| Crystal | Symmetry | System | Functional | Remark | Result | lab value |
|---|---|---|---|---|---|---|
| tetragonal La2Ru3RhGe4 | P-4m2 | neutral lanthanum-site vacancy (V_{La}), supercell of 30 atoms | HSE06 | - | DOS within ~0.4 eV of EF 0.360 states/eV per atom | - |
| orthorhombic Fe5Pt2PdNi2 | Pmmm | - | PBEsol+DMFT | - | largest lasting magnetic moment of any d shell in the paramagnetic regime 2.565 μ_B; highest instantaneous on-site magnetic moment of the d electrons 2.788 μ_B | - |
| monoclinic WMoSSe3 | P2/m | - | MS1 | - | directionally averaged hole effective mass (harmonic mean) 1.011 m0 | - |
| Au3NbTe4 | P-43m | As substituting for Te, 1 in 16 | r2SCAN-L | doubtful: it includes the strain energy of another functional's geometry | ΔE_sub 0.66 eV | - |
| monoclinic Zn2TaN3 | C2/m | - | HSE06 | - | theoretical bandgap 2.03 eV | Zn2TaN3 (alloy, P63mc): band gap 2.4 eV (film, UV-Vis absorption) |
| orthorhombic HfCoGe | Pnma | - | HISS | - | DOS within ~0.4 eV of EF 0.460 states/eV per atom | - |
| LuMn2Ge2 | I4/mmm | (100) surface, 5.8 Å film | PBEsol+DMFT | - | largest lasting magnetic moment of any d shell in the paramagnetic regime 2.965 μ_B; highest instantaneous on-site magnetic moment of the d electrons 3.239 μ_B | - |
| TaPd2Zn | - | film with its surfaces parallel to the (110) planes, ca. 8 Å thick, outermost palladium exchanged for cobalt | r²SCAN | - | DOS within ~0.2 eV of EF 0.552 states/eV per atom; spin polarization around the Fermi energy 8.65 %; highest spin magnetic moment among all atomic sites 1.614 μ_B | - |
| monoclinic CoMnS3(100) | P2_1/m | film 11.3 angstroms in thickness | GGA-PBEsol | - | surface energy per unit area 0.81 J/m2 | - |
| hexagonal RuZn2Si(10-10) | P6_3/mmc | film 6.9 angstroms in thickness | r2SCAN+SOC | - | surface energy per unit area 1.93 J/m2 | - |
| trigonal Sr2Au3Ga6 | P31m | neutral gallium-site vacancy (V_{Ga}) (3-fold site), supercell of 33 atoms | r2SCAN+SOC | - | DOS within ~0.4 eV of EF 0.376 states/eV per atom | - |
| tetragonal ZnSe(100) | P4_2/mnm | film 10.3 angstroms in thickness | HSE06 | - | theoretical Eg (direct) 2.912 eV | bulk ZnSe (F-43m): band gap 2.58 eV (298 K) |
| MoCu | P4/mmm | Nb substituting for Mo, 1 in 16 | r2SCAN+rVV10 | - | ΔE_sub -0.30 eV | - |
| As2OS2 | P1 | - | SevenNet-0+D3(BJ) (machine-learned potential) | without LO-TO splitting | ω_max(Γ) 693 cm-1 | - |
| HfTi5In6 | Immm | neutral In vacancy (next to 1 Hf, 4 In and 7 Ti), 36-atom cell | r²SCAN | - | DOS within ~0.4 eV of EF 0.802 states/eV per atom | - |
| monoclinic Ba2CuTeO6 | C2/m | neutral barium-site vacancy (V_{Ba}) (12-fold site), supercell of 40 atoms | r2SCAN+D3(BJ)-ATM | - | total spin magnetic moment of the cell 4 μ_B; highest spin magnetic moment among all atomic sites 0.893 μ_B | - |